First-principles data

SeV$_2$ (P4/nmm, #129) by rVV10 → volume per atom 16.4 Å^3/atom
C$_4$Ta$_7$Zr (P3m1, #156) by r²SCAN+SOC → volume per atom 14.1 Å^3/atom
NSc$_6$Sn$_2$ (Fm$\bar{3}$m, #225) by r2SCAN → volume per atom 20.1 Å^3/atom
SrLaF5 (P4/mmm) by SevenNet-l3i5 (machine-learned potential) → volume per atom 14.9 Å^3/atom
Ta3Sn (Pm-3n) by SG4 → volume per atom 18.3 Å^3/atom; vs measured: volume 18.36 Å³/atom (diffraction)
Ti5Co4Al (P4/mmm) by r2SCAN (remark: doubtful: it relaxed to a cell whose proportions differ from the given one's by over 8%) → volume per atom 13.9 Å^3/atom
ordered SrTe$_{1.5}$Se$_{1.5}$ (Cm, #8) by r2SCAN → volume per atom 29.5 Å^3/atom
ZnIn$_2$S$_4$ (zinc indium sulfide) (R3m, #160) by rVV10 → volume per atom 23.8 Å^3/atom; vs measured: volume 22.90 Å³/atom (diffraction)
Al$_3$AsSb$_2$ (P6$_3$mc, #186) by r2SCAN → volume per atom 27.2 Å^3/atom
Ag$_2$CaLi$_2$P$_2$ (R$\bar{3}$m, #166) by r2SCAN → volume per atom 17.5 Å^3/atom
Co5Te6 (R-3) by HSE06 (remark: doubtful: a missing or small moment may come from starting with too little spin, or none) → volume per atom 18.7 Å^3/atom
spinel cadmium aluminate by PBEsol → volume per atom 10.5 Å^3/atom